Fe$_{2}$GeN$_{3}$ in No. 9
functional: r2SCAN
maximum on-site magnetic moment: 3.21 μ_B
saturation magnetic polarisation J$_{s}$: 0.00 T
energy by which FM order is favored over the best competing order: -318 meV per magnetic atom

CuMn$_{3}$NaSe$_{4}$ in No. 25
functional: r2SCAN
maximum on-site magnetic moment: 4.17 μ_B
saturation magnetic polarisation J$_{s}$: 0.00 T
energy by which FM order is favored over the best competing order: -206 meV per magnetic atom

Cr$_{3}$Li$_{5}$O$_{8}$ in No. 1
functional: r2SCAN+U
maximum on-site magnetic moment: 2.32 μ_B
saturation magnetic polarisation J$_{s}$: 0.61 T
energy by which FM order is favored over the best competing order: 2 meV per magnetic atom

Co$_{3}$KTe$_{3}$ in No. 12
functional: r2SCAN+rVV10
density ρ: 5.43 g/cm^3
E$_{compound}$ − E$_{competing}$ phases: 133 meV atom⁻¹
atomization energy per atom: 3.58 eV per atom

CdAsBr2 in P-3m1
functional: r2SCAN+rVV10
atomic volume: 28 Å3/atom

BaTiOF4 in Pbcm
functional: r2SCAN
calculated VBM–CBM gap: 3.9 eV

NiSc$_{5}$Si$_{2}$ in No. 63
functional: PBE
formation enthalpy: -0.6 eV per atom

Ag3I5 in R-3m
functional: HSE06
calculated VBM–CBM gap: 1.2 eV

F$_{5}$LiNi$_{2}$ in No. 141
functional: r2SCAN+U
maximum on-site magnetic moment: 1.74 μ_B
saturation magnetic polarisation J$_{s}$: 0.00 T
energy by which FM order is favored over the best competing order: -4 meV per magnetic atom

Rb2PtBr6 in P63mc
functional: r2SCAN+rVV10
density ρ: 5.07 g/cm^3
E$_{compound}$ − E$_{competing}$ phases: 20 meV atom⁻¹
atomization energy per atom: 3.02 eV per atom

Hf$_{3}$S$_{4}$Se$_{2}$ in No. 12
functional: r2SCAN+rVV10
formation enthalpy: -1.7 eV per atom

La3Au3Bi4 in I-43d
functional: HSE06
calculated VBM–CBM gap: 0.8 eV

AlHg₃Cl₄ in P-1
functional: r2SCAN+D4
magnetic moment: 0.0 μ_B/atom

KPZn in No. 194
functional: HSEsol
calculated E$_{g}$^dir: 1.65 eV
density ρ: 3.15 g/cm^3
E$_{compound}$ − E$_{competing}$ phases: -89 meV atom⁻¹

CaB$_{2}$O$_{4}$ (calcium metaborate) in No. 82
functional: HSE06
atomic volume: 9 Å3/atom
lab value: CaB2O4 (Pccn): volume 10.35 Å³/atom (diffraction)

GdIr2 in Fd-3m
functional: r2SCAN
formation enthalpy: -0.8 eV per atom
lab value: formation enthalpy -210 kJ/mol, or -0.71 eV/atom (powder, direct synthesis calorimetry)

monoclinic lutetium sesquioxide
functional: r2SCAN+rVV10
density ρ: 10.39 g/cm^3
atomization energy per atom: 7.43 eV per atom
lab value: Lu2O3 (Ia-3): density 9.4 g/cm³ (powder)

LaScO$_{3}$ (lanthanum scandium oxide) in No. 161
functional: r2SCAN
density ρ: 5.77 g/cm^3
E$_{compound}$ − E$_{competing}$ phases: 21 meV atom⁻¹
atomization energy per atom: 7.11 eV per atom
lab value: LaScO3 (perovskite, Pnma): density 5.786 g/cm³ (from unit-cell volume)

GaSc$_{2}$Zn in No. 225
functional: r2SCAN
formation enthalpy: -0.6 eV per atom

As$_{2}$CrV in No. 123
functional: r2SCAN
density ρ: 6.14 g/cm^3
E$_{compound}$ − E$_{competing}$ phases: 177 meV atom⁻¹
atomization energy per atom: 3.83 eV per atom
N(E$_{F}$): 0.29 per eV per atom

CaF$_{6}$Ge in No. 33
functional: r2SCAN
r2SCAN electronic dielectric constant: 1.99

B$_{2}$FeMg$_{2}$Ni$_{5}$ in No. 127
functional: r2SCAN
atomic volume: 11 Å3/atom

Al$_{3}$Ba$_{2}$Si in No. 25
functional: r2SCAN
formation enthalpy: -0.4 eV per atom

NiTiWO6 in P312
functional: r2SCAN+U
atomic volume: 11 Å3/atom

BiRe2O6 in C2/c
functional: PBE
atomic volume: 13 Å3/atom

Sc₂HgSe₄ in P2/m
functional: r2SCAN+rVV10
G-modulus: 21 GPa
Young's modulus: 52 GPa

NaMgPO$_{4}$·H$_{2}$O in No. 31
functional: r2SCAN
magnetic moment: 0.0 μ_B/atom

CdRuY$_{4}$ in No. 216
functional: r2SCAN
density ρ: 5.99 g/cm^3
E$_{compound}$ − E$_{competing}$ phases: 1 meV atom⁻¹
atomization energy per atom: 4.30 eV per atom
N(E$_{F}$): 0.85 per eV per atom

CPbY$_{3}$ in No. 221
functional: PBE
magnetic moment: 0.0 μ_B/atom

PPtSc in No. 194
functional: r2SCAN
magnetic moment: 0.0 μ_B/atom

F$_{4}$KTc in No. 14
functional: r2SCAN+rVV10
density ρ: 3.67 g/cm^3
E$_{compound}$ − E$_{competing}$ phases: 124 meV atom⁻¹
atomization energy per atom: 4.40 eV per atom

BaAl2S4 in Ama2
functional: r2SCAN
density ρ: 2.96 g/cm^3
E$_{compound}$ − E$_{competing}$ phases: 13 meV atom⁻¹
atomization energy per atom: 4.73 eV per atom